formula; symmetry; system; theory; remark; result; lab value
RbCsAu4P2; I-4m2; -; TM; -; heat of formation -0.2 eV per atom; -
TiMoPt2Al4; Pmmm; -; PET-OMAD-S (machine-learned potential); -; bulk modulus B 166 GPa; -
ZnTiPt6; P4/mmm; -; SevenNet-0 (machine-learned potential); -; lowest optical phonon frequency at Γ (imaginary shown as negative) 57.75 cm⁻¹; -
AlInGa2As3Sb; Amm2; +4.5% biaxial strain in the (001) plane, other dimensions held; r²SCAN; -; lowest optical phonon frequency at Γ (imaginary shown as negative) 45.00 cm⁻¹; -
Mg7Se2Te5; R3m; -; PBEsol0+SOC; -; theoretical smallest direct gap 3.023 eV; -
Lu3ScS3O4; Amm2; -; GGA-PBEsol; -; "hole effective mass m_h* harmonically averaged over directions 0.760 m_0; VRH shear modulus G 56.03 GPa; E_Hill 143.9 GPa; highest Γ-point phonon frequency of the simulation cell 573.8 cm⁻¹; E_mix (ref. Lu4S3O4 and Sc4S3O4, both Amm2) -4.821 meV atom⁻¹; Hill-averaged Poisson ratio 0.284"; -
MgCdSi2SbAs3; P1; -; PET-OMAD-S (machine-learned potential); -; "polycrystalline shear wave velocity 2.340 km s⁻¹; Debye temperature derived from elastic moduli 266.7 K"; -
alpha-CaF2; -; uniaxial [111] strain of -2.25%, laterally clamped; r²SCAN; -; "avg. NN distance r_NN 2.320 Å; shortest F nearest-neighbour distance 2.320 Å; d_max from F to its first coordination shell 2.351 Å"; -
ZnMoO4; P2/c; +3% [001] uniaxial strain; DFT-LDA; -; "strain energy 5.875 meV atom⁻¹; uniaxial stress (tension positive) 6.002 GPa"; -
CaAg2S4; I41/a; -; r²SCAN; -; "density ρ 4.285 g/cm^3; avg. NN distance r_NN 2.454 Å; a-axis lattice constant 7.055 Å; c lattice constant 11.96 Å; mean bond length between the S site and its 2 nearest neighbours 2.386 Å"; -
L12-ordered Pt3Co; -; -; EAM (force field); -; average volume per atom 14 Å^3/atom; volume = 14.06 Å³/atom (diffraction)
KBiS2; P-3m1; -; PBEsol on HSE06 bands + SOC; -; "orientation-averaged electron mobility at 300 K 68.94 cm2/V·s; ab-plane electron mobility μ_e at T = 300 K 90.24 cm2/V·s; electron mobility along the c axis at 300 K 26.35 cm2/V·s"; -
BaSr2MgTe4; Cmmm; -; GGA-PBEsol; without LO-TO splitting; highest-frequency Γ mode without LO–TO splitting 180 cm⁻¹; -
Ca2Sn3Zn; P1; -; HISS; doubtful: this method may have relaxed the cell to another structure than the given one; N(E) within ~0.4 eV of E_F 0.301 states/eV per atom; -
LaAgAlSi2; I4mm; -; GGA-PBEsol; -; bulk modulus B 93 GPa; -
In3AlAs2Bi2; P3m1; -; HSE; -; theoretical VBM–CBM gap 0.0 eV; -
B4P3N; Imm2; -; HSE; -; hole effective mass m_h* harmonically averaged over directions 0.339 m_0; -
Na5LiO6; R32; -; r²SCAN; -; "density ρ 2.518 g/cm^3; avg. NN distance r_NN 1.946 Å; a-axis lattice constant 6.260 Å; c lattice constant 12.70 Å; average distance d_avg from Li to the 6 nearest atoms 2.454 Å; average distance d_avg from Na to the 6 nearest atoms 2.333 Å"; -
Ba2ZrTiN4; P4mm; -1.2% biaxial strain in the (001) plane; LAK; -; "strain energy 3.270 meV atom⁻¹; mean in-plane normal stress in the tension-positive convention -2.486 GPa"; -
hexagonal diamond Si; P63/mmc; -2% biaxial strain in the (11-20) plane; QSGW; -; theoretical VBM–CBM gap 0.5 eV; unstrained Si (4-layer polytype, P63/mmc): band gap = 1.2 eV (optical transmission)
Ni2SnPb7; C2; -; r²SCAN; doubtful: the cell and its end members may not have kept one structure; E_mix (ref. NiSn4 and NiPb4, both I4/mmm) 3.341 meV atom⁻¹; -
Be2PN3; Cmc21; -; r²SCAN; without LO-TO splitting; highest-frequency Γ mode without LO–TO splitting 1024 cm⁻¹; -
BeLi2SiTe4; I-4; -; GGA-PBEsol; -; direction-averaged n(0) 2.690; -
GeGa2O4; Ama2; (010) biaxial strain, ε = -1%; r²SCAN; without LO-TO splitting; highest-frequency Γ mode without LO–TO splitting 871 cm⁻¹; -